formula	symmetry	system	theory	remark	result	observed
Co2N	Pnnm	-	HSE	without LO-TO splitting	highest-frequency Γ mode without LO–TO splitting 647 cm-1	-
Pd6CuAu2Zn3	Cmmm	under 20 GPa	vdW-DF2	-	atomic volume 15 Å3/atom	-
CdSb-type ZnAs	-	under 16 GPa	r²SCAN	-	atomic volume 17 Å3/atom	ZnAs (Pbca) at ambient pressure: volume = 19.49 Å³/atom (300 K, diffraction)
BN	F-43m	-	ωB97X	-	calculated band gap 11.2 eV	band gap = 6.2 eV (cubic, indirect)
InCdAs2	P2/m	-	optB88-vdW	-	atomic volume 26 Å3/atom	-
NS2O	P-1	under 4 GPa	r²SCAN+D3(BJ)	-	maximum first-shell O–neighbour separation r_max 1.470 Å; ΔV/V_0 -17.21 %	-
Cd2Mg2S3Se	Pmm2	-	HSE	-	calculated band gap 2.8 eV	-
rock-salt PbSe	Fm-3m	under +3% shear between [110] and [001]	M11	-	calculated band gap 4.6 eV	unstrained PbSe (Fm-3m): band gap = 0.26 eV (295 K, optical absorption edge)
Ni4Mg2In5Sn	P-42m	-	r²SCAN	-	atomic volume 19 Å3/atom	-
LaNiO2	P4/mmm	-2.4% (001) biaxial strain	PET-OMat-S (machine-learned potential)	without LO-TO splitting	highest-frequency Γ mode without LO–TO splitting 601 cm-1	-
LaFeGe3	I4mm	-0.75% biaxial strain in the (001) plane	r²SCAN	-	cell parameter a 4.307 Å; c-axis length 10.02 Å; density 7.370 g/cm^3; mean NN distance 2.460 Å; shortest La–neighbor distance in the first coordination shell 3.102 Å; maximum first-shell La–neighbour separation r_max 3.475 Å	unstrained LaFeGe3 (I4mm): a = 4.368, c = 9.985 Å (powder X-ray diffraction)
Cu2CdGeSe3Te	Cm	-	BLYP	doubtful: it includes the strain energy of another functional's geometry	formation energy from the elements -0.3 eV atom⁻¹	-
MgIn2SnO6	R3	uniaxial strain ε = +1% along [1-100]	GGA-PBEsol	-	strain energy per atom 0.733 meV per atom; stress along the uniaxial loading direction (positive for tension) 1.957 GPa	-
L12 PtNi3	-	+2% (110) biaxial strain	r²SCAN	-	density of electronic states g(E) within roughly 0.2 eV on either side of the Fermi level 1.085 states/eV per atom; mean Fermi speed 3.074 10⁵ m/s; spin polarisation in the vicinity of the Fermi level -71.21 %; largest on-site spin moment 0.916 Bohr magnetons; strain energy per atom 9.452 meV per atom; mean in-plane stress σ_∥ (positive = tensile) 6.931 GPa	-
ZrCr2Mn	F-43m	-	BEEF-vdW	-	C44 40.45 GPa; polycrystalline Poisson's ratio ν (Hill average) 0.346; aggregate compressional wave velocity V_P 6.012 km s⁻¹; shear sound speed (polycrystalline) 2.918 km s⁻¹; Debye temperature from elastic constants 407.8 K	-
BaSc2O2	I4/mmm	-	BLYP	without LO-TO splitting	highest-frequency Γ mode without LO–TO splitting 511 cm-1	-